DFT results

Crystal & Space group & System & Functional & Remark & Result & experiment \\
\hline
tetragonal MnAu₂ & I4/mmm & biaxially strained by +2.4% in the (001) plane, cell otherwise fixed & DFT-PBEsol & - & density of states within about 0.2 eV of the Fermi energy 0.343 states/eV per atom; average electron speed at the Fermi level 7.736 10⁵ m/s; spin polarisation of the electronic states near the Fermi level -6.41 %; maximum site-projected spin moment 3.769 μB; strain-induced change in total energy 16.41 meV atom⁻¹; mean in-plane normal stress in the tension-positive convention 6.431 GPa & unstrained MnAu2 (tetragonal, I4/mmm): ordered moment 3.04 μB (for Mn, 290 K) \\
1T-SnSe2 & P-3m1 & -3% biaxial strain in the (0001) plane & DFT (LDA) & - & calculated direct band gap 0.933 eV & unstrained SnSe2 (CdI2 type, P-3m1): smallest direct gap 1.97 eV (single crystal, 77 K, allowed direct transitions, optical absorption edge) \\
tetragonal SnZnO₂ & P4mm & - & PBE+D3(BJ) & - & volume 17 Å^3/atom & - \\
rhombohedral TaNb₃C₃ & R3m & - & MACE-MPA-0 (machine-learned potential) & without LO-TO splitting & top zone-centre optical mode 622 cm-1 & - \\
trigonal SnSi₄C₅ & P3m1 & - & GFN1-xTB (tight binding) & - & calculated band gap Eg 2.0 eV & - \\
monoclinic SrNiSi₂O₆ & C2/c & - & PBE+U & - & total magnetic moment per atom 0.2 Bohr magnetons per atom & - \\
cubic PbHfO₃ & Pm3̄m & keeping the PbTiO₃ lattice & DFT-PBEsol & - & orientationally averaged effective hole mass (harmonic average) 0.381 m_0; VRH shear modulus G 127.0 GPa; VRH-averaged elastic modulus E 336.6 GPa; C11 637.6 GPa; C12 163.4 GPa & - \\
hexagonal MnSb & P6₃/mmc & - & LDA+SOC & - & density of states within about 0.2 eV of the Fermi energy 1.010 states/eV per atom; maximum site-projected spin moment 2.652 μB & ordered moment 3.3 μB (NiAs type, powder, for Mn, 293 K, magnetic form factor extrapolated to zero scattering vector, neutron diffraction) \\
cubic MoZn₃ & Pm3̄m & keeping the TiZn₃ lattice & SevenNet-l3i5 (machine-learned potential) & - & compression modulus 121 GPa & - \\
trigonal Ni₂In₃ & P3̄m1 & - & DFT-PBEsol & - & lattice parameter a 4.351 angstrom; c 5.287 angstrom; crystallographic density Dx 8.847 g cm⁻³; nearest-neighbor distance averaged over all atoms 2.618 angstrom; shortest Ni–neighbor distance in the first coordination shell 2.617 angstrom; longest Ni bond length in the first coordination shell 2.922 angstrom & a = 4.39 Å (experimental value quoted from a crystallographic compilation) \\
tetragonal FeGa₂Se₄ & P4̄2m & - & DFT-PBEsol & not the ground state & formation energy -0.4 eV per atom & - \\
zinc-blende GaAs & F-43m & +2% uniaxial strain along [110] & PBE+D3(BJ) & - & calculated band gap Eg 0.3 eV & unstrained GaAs (zincblende, F-43m): band gap 1.42 eV (297 K, earlier measurement quoted from literature) \\
monoclinic Ge₄SSe₃ & Pm & (001) biaxial strain, ε = -1.6% & rev-vdW-DF2 & - & calculated direct band gap 0.739 eV & - \\
orthorhombic InCu₃O₂ & Pmma & - & PBEsol+U & - & density of states within about 0.4 eV of the Fermi energy 0.115 states/eV per atom & - \\
tetragonal HgBa₂CuO₄ & P4/mmm & biaxially strained by +3% in the (001) plane, cell otherwise fixed & MACE-MPA-0 (machine-learned potential) & - & strain-induced change in total energy 16.50 meV atom⁻¹; mean in-plane normal stress in the tension-positive convention 4.304 GPa & - \\
monoclinic Na₃PS₂Se₂ & Cc & Cc ordered phase & MACE-MPA-0 (machine-learned potential) & doubtful: the cells may differ in a second way, such as a distortion that only some of them made, so their differences needn't come from the stated change & formation energy -0.8 eV per atom & - \\
trigonal HfW₂Mo₃N₆ & P3̄m1 & - & DFT-PBEsol & - & lattice parameter a 2.860 angstrom; c 17.15 angstrom; crystallographic density Dx 12.55 g cm⁻³; nearest-neighbor distance averaged over all atoms 2.170 angstrom; shortest N–neighbor distance in the first coordination shell 2.158 angstrom; longest N bond length in the first coordination shell 2.242 angstrom & - \\
rhombohedral Sb₂Se₂Te & R3m & (0001) biaxial strain, ε = +2% & HSE06@PBE & doubtful: the gap is so narrow that the bands may be crossed or inverted & calculated direct band gap 0.099 eV & - \\
cubic SrTiO₃ & - & - & PET-OMat-S (machine-learned potential) & - & volume 12 Å^3/atom & volume 11.91 Å³/atom (diffraction) \\
monoclinic Ti₄V₃N₇ & C2/m & uniaxial [100] strain of +2%, laterally clamped & PET-OMAD-S (machine-learned potential) & - & strain-induced change in total energy 4.711 meV atom⁻¹; applied uniaxial stress (σ > 0 for tension) 8.448 GPa & - \\
tetragonal Hf₃ZrSe₈ & P4̄m2 & - & HSE06@PBE & - & calculated band gap Eg 1.0 eV & - \\
monoclinic Zr₄AgCu & C2/m & (010) biaxial strain, ε = +2.25% & MACE-MPA-0 (machine-learned potential) & - & strain-induced change in total energy 9.711 meV atom⁻¹; mean in-plane normal stress in the tension-positive convention 3.305 GPa & - \\
In4SbAs3 & P-43m & - & PBE+D3 & - & volume 31 Å^3/atom & - \\
GeSb₂STe₃ & - & sheet & HSE03 & doubtful & ionization energy 5.2 eV & - \\
tetragonal CsSnCl₂Br & P4/mmm & (001) biaxial strain, ε = +1% & DFT (r2SCAN) & - & perpendicular strain ε⊥ along the (001) normal -0.309 % & - \\
tetragonal Pb₂HfSnO₆ & I4mm & - & MACE-MPA-0+D3(BJ) (machine-learned potential) & - & formation energy -2.2 eV per atom & - \\
Pb3O2S & P-3m1 & - & DFT (r2SCAN) & doubtful: it includes the strain energy of another functional's geometry & formation energy -0.9 eV per atom & - \\
tetragonal NaCuPdH₄ & I4̄m2 & - & PET-OMAD-S (machine-learned potential) & - & lowest zone-centre optic mode frequency (negative when imaginary) -538.4 cm-1 & - \\
BaBi2 & P6/mmm & - & PET-MAD-S 1.6 (machine-learned potential) & - & VRH shear modulus G 9.37 GPa; VRH-averaged elastic modulus E 25.28 GPa; C11 58.10 GPa; C12 44.19 GPa; C13 9.60 GPa; C33 33.89 GPa & - \\
tetragonal GdYSi₄ & I4̄m2 & - & MACE-MPA-0 (machine-learned potential) & without LO-TO splitting & top zone-centre optical mode 414 cm-1 & - \\
monoclinic ZrVMoSi₆ & P2 & - & DFT-PBEsol & - & volume 14 Å^3/atom & - \\
rhombohedral Hf₃Zr₂O₁₀ & R3̄m & under an applied pressure of 16 GPa & DFT-PBE & - & calculated band gap Eg 3.6 eV & - \\